* La3Bi5O12 (lanthanum bismuth oxide) in I-43m: HSE computed energy gap 4.00 eV
* strontianite (SrCO3): r2SCAN+rVV10 atomic volume 12.7 Å^3/atom; vs experiment: volume = 12.95 Å³/atom (diffraction)
* Ca3ZnAl4O10 (calcium zinc aluminum oxide) in Pca2_1: r²SCAN heat of formation -3.13 eV per atom
* Pt5Ge2 (platinum germanide) in P4/mmm, (102) surface: r²SCAN E_surf 1.28 J m⁻²
* LiBa16Cu31O32 (lithium barium copper oxide) in C2/m: HSE computed energy gap 2.61 eV
* γ-Ca2SiO4 in Pnma: r2SCAN (on a learned potential's structures, which DFT didn't relax again where its forces were small, with any size correction from that potential's own relaxations) 3D migration barrier of interstitial H 0.881 eV
* Ba7MnTa16O48 in P-31m: r2SCANh (remark: the magnetic order is undecided) magnetization M 0.07 μB per atom
* Ta-Al compound Ta8Al in R-3: r²SCAN bulk modulus B 189 GPa
* Ba2TeBr2 in Pnma: an estimate of Ce³⁺'s light (r2SCAN+U ΔSCF and a learned potential's force constants, scaled to measurement) estimated photon energy of 5d → 4f emission from trivalent cerium 2.84 eV
* Co4SnSb12 in Im-3: r²SCAN modulus of rigidity (G) 54 GPa, Young's modulus E 135 GPa
* B4 MgSe: r2SCAN+rVV10 calculated density 3.29 g/cc, decomposition energy ΔE_d (compound minus competing phases) 19 meV/atom, E_coh 3.71 eV per atom; vs experiment: MgSe (cubic): density = 4.2 g/cm³; MgSe (phase not stated): cohesive energy = 662 kJ/mol (heats of formation)
* LiMo2O4 (lithium molybdenum oxide) in Imma, neutral vacant molybdenum site: r2SCAN+U total magnetic moment difference (cell with one vacancy minus perfect cell) 2 μ_B
* Hg-In compound Hg7In5 in C2/m: r²SCAN heat of formation -0.01 eV per atom
* ordered CdTe0.25S0.75 (110) in P-43m: band alignment in G0W0 (on r2SCAN's bands) G0W0 ionization potential of the most stable surface 6.84 eV, G0W0 electron affinity 4.96 eV
* SnZnCu2SeS3 in P1: HSE06 with spin-orbit coupling where it matters, averaged at 300 K, over all directions avg. m_h* at the HSE06 level 0.71 m0
* Pt-Al compound Pt7Al in Fm-3m: r²SCAN heat of formation -0.35 eV per atom
* Pb2O3 (lead oxide) in P2_1/c: the study of doping limits (r2SCAN+rVV10, against HSE06's band edges) n-type Fermi-level pinning position below the conduction band edge 0.192 eV, p-type pinning energy relative to the VBM 0.28 eV
* Ti-Ag compound Ti3Ag2 in I4/mmm: r²SCAN atomic volume 17.1 Å^3/atom
* AgPt2Se3 (silver platinum selenide) in P-3m1: r2SCAN+rVV10 modulus of rigidity (G) 26 GPa, Young's modulus E 69 GPa
* ordered Ga0.75Al0.25Sb in P-43m, neutral vacant aluminum site, Al-rich growth conditions: r2SCAN+rVV10 defect formation enthalpy ΔH_f 2.37 eV
* PdSeO3 in C2/m: r2SCAN+rVV10 heat of formation -0.70 eV per atom
* Cr7ReN16 in P-6m2: r²SCAN (remark: the magnetic order is undecided) largest local moment 0.82 μ_B, magnetization 0.06 T, energy gain of the FM state over the most stable alternative spin configuration -9 meV per magnetic atom
* OsMg15Si16O48 (110) in Cm: r²SCAN (remark: may be polar) E_surf 1.15 J m⁻²
* Sr2P2Se6 in P2_1/c: r2SCAN+rVV10 calculated density 4.42 g/cc, decomposition energy ΔE_d (compound minus competing phases) -152 meV/atom, E_coh 3.86 eV per atom
* Y3Ge5 (yttrium germanide) in P-62c: r²SCAN calculated density 6.09 g/cc, decomposition energy ΔE_d (compound minus competing phases) 0 meV/atom, E_coh 4.74 eV per atom, electronic DOS g(E_F) 0.22 per eV per atom
* CaIrGe2 in Immm: r²SCAN modulus of rigidity (G) 38 GPa, Young's modulus E 103 GPa
* Zn7CaBa8As8F8 in I-4m2: GGA-PBEsol magnetization M 0.00 μB per atom
* Bi3ScO6 in R-3: HSE computed E_g^dir 3.07 eV
* Dy-Zn compound Dy5Zn3 in P4/mmm: r²SCAN calculated density 8.44 g/cc, decomposition energy ΔE_d (compound minus competing phases) 28 meV/atom, electronic DOS g(E_F) 1.00 per eV per atom
* Ti-Bi compound Ti3Bi2 in R-3m, (01-12) surface: r²SCAN E_surf 1.00 J m⁻²
* Na2CO3 in C2/m: HSE computed energy gap 6.01 eV
* CoIr4 in I4/m: r²SCAN bulk modulus B 332 GPa